First-principles data

Q: What does DFT-LDA give for hexagonal LiO (space group P63/mmc) (+0.8% biaxial strain in the (0001) plane)?
A: The volume is 7.8 Å³/atom.
Measurements on unstrained LiO (P63/mmc) find a volume of 8.37 Å³/atom (diffraction).

Q: What does DFT (PBEsol) give for rock-salt caesium fluoride (space group Fm-3m) (+0.75% biaxial strain parallel to (001))?
A: The mean electron effective mass is 0.40 m_e.

Task: estimate the PBEsol on HSE06 bands with spin–orbit coupling result for InO (space group I4/mmm) (-1% biaxial strain in the (001) plane).
Answer: electron mobility at 300 K (mean over directions) 721.8 cm²/(V s), electron mobility at 300 K (in the strained plane, on average) 490.7 cm²/(V s), electron mobility at 300 K (normal to the strained plane) 1184 cm²/(V s), hole mobility at 300 K (mean over directions) 73.67 cm²/(V s), hole mobility at 300 K (in the strained plane, on average) 6.431 cm²/(V s) and hole mobility at 300 K (normal to the strained plane) 208.1 cm²/(V s)

Q: What does DFT (r2SCAN) give for MgZn2WN4 (space group I-42m)?
A: The formation energy is -0.63 eV/atom.

Q: What does mTASK give for orthorhombic ordered Ge0.25Si0.75 (space group Pmn21)?
A: The calculated smallest direct gap is 1.427 eV.

Task: estimate the QSGW result for cubic trihafnium tetranitride (+3% uniaxial strain parallel to [110]).
Answer: calculated band gap 2.03 eV
As measured, unstrained Hf3N4 (I-43d) has a band gap of 2.05 eV (soft X-ray absorption and emission spectroscopy).

Task: estimate the DFT (r2SCAN) result for tetragonal LaScCuSi2 (space group I-4m2).
Answer: phonon-limited resistivity at 300 K 66.8 μΩ cm

Task: estimate the DFT (r2SCAN) result for CsCl-type RuSi (space group Pm-3m).
Answer: Poisson's ratio (Hill average) 0.307, longitudinal speed of sound in a polycrystal 7.218 km/s, transverse speed of sound in a polycrystal 3.808 km/s and elastic Debye temperature 547.6 K

Task: estimate the DFT (PBEsol) result for trigonal YIn2GaN4 (space group P3m1).
Answer: hole mass (harmonic mean over directions) 0.541 m_e, shear modulus (Hill average) 42.83 GPa, Young's modulus (Hill average) 116.2 GPa, elastic constant C11 206.4 GPa and elastic constant C12 97.36 GPa

Q: What does PBEsol+D3(BJ) give for tetragonal BaHgAsH (space group P4/nmm)?
A: The density of states within about 0.2 eV of the Fermi level is 0.125 states/eV per atom.

Task: estimate the hybrid DFT (HSE06) result for tetragonal SrPb3O4 (space group I4mm).
Answer: calculated band gap 2.77 eV

Task: estimate the DFT (PBEsol) result for cubic Mn2CoSn (space group F-43m) (remark: doubtful).
Answer: density of states within about 0.2 eV of the Fermi level 1.067 states/eV per atom, mean Fermi velocity 1.026 10⁵ m/s, spin polarisation near the Fermi level 85.73 % and largest spin moment on one atom 2.970 μB

Q: What does WC give for CaCu2In (space group Fm-3m) (remark: without LO-TO splitting)?
A: The highest zone-center phonon frequency is 232 cm-1.

Q: What does hybrid DFT (HSE06) give for ZrZnCuIn (space group F-43m)?
A: The formation energy is -0.17 eV/atom.

Q: What does DFT (PBEsol) give for rock-salt indium monophosphide (-1% biaxial strain parallel to (110)) (remark: without LO-TO splitting)?
A: The highest zone-center phonon frequency is 195 cm-1.
When unstrained InP (zinc blende, F-43m) is measured, the highest zone-centre phonon is 305 cm⁻¹ (single crystal, 300 K, Raman scattering).

Q: What does DFT (r2SCAN) give for orthorhombic VAu (space group Pmma)?
A: The volume is 15.1 Å³/atom.